We ran DFT-LDA on Sr replacing Na (SrNa) in NaAg2AlF6 [R-3, No. 148] (1/4 substitution) (remark: doubtful: it includes the strain energy of another functional's geometry) and found that its substitutional energy is -1.9 eV.
In experiments on AgGa0.5In0.5Te2 (alloy, I-42d), the band gap is 1.14 eV (film, optical absorption). When a (100)-oriented Ag2InGaTe4 surface [I-42m, No. 121] (6.3-Å-thick slab) is calculated with HISS, the calculated direct band gap is 1.896 eV.
We ran r2SCAN meta-GGA on O substituting for C in Ta3Al2C [P4132] (1 in 4) and found that its a-axis length is 7.046 Å, its avg. dopant–NN distance (6 neighbors) is 2.222 Å and its ΔV/V (per-atom volumes) is -0.554 %.
We ran WC on a neutral Pt vacancy (8-fold site) in Mg5Pt3 [P-1] (32-atom cell, Pt-rich) (remark: doubtful: it includes the strain energy of another functional's geometry) and found that its E_f is 1.8 eV.
When a 2D form of HfTiPt2Se8 is calculated with HSE06 hybrid DFT (remark: doubtful), the IP is 5.7 eV.
When the (010) surface of SrAg2InGa [Imm2] (4.5 Å film) is calculated with r2SCAN meta-GGA, the surface formation energy is 0.8 J/m2.
We ran r2SCAN meta-GGA on the (110) surface of Co4NiIn5 [P4/mmm] (6.5 Å film) (remark: doubtful) and found that its surface formation energy is 1.0 J/m2.
We ran r2SCAN meta-GGA on Zr12Mn2CuAu [Cmmm] and found that its density of states within about 0.4 eV of the Fermi energy is 0.984 states/eV per atom and its mixing enthalpy with respect to Cmmm Zr6MnAu and Cmmm Zr6MnCu is 3.511 meV atom⁻¹.
When a (001) film of Y2O3 (about 13 Å thick, with Gd for the outermost Y) is calculated with r2SCAN meta-GGA, the magnetic moment is 0.7 Bohr magnetons per atom.
We ran HSE06 hybrid DFT on a (11-20)-oriented YAgS2 surface [P3m1, No. 156] (6.0-Å-thick slab) and found that its calculated band gap Eg is 3.1 eV.
We ran MS0 on W substituting for Ti in TiCr2 [Fd-3m] (1 in 8) and found that its density of states within about 0.4 eV of the Fermi energy is 0.597 states/eV per atom.
When LaYNi2Ge4 [C2, No. 5] is calculated with HSE06 hybrid DFT, the density of states within about 0.4 eV of the Fermi energy is 0.321 states/eV per atom.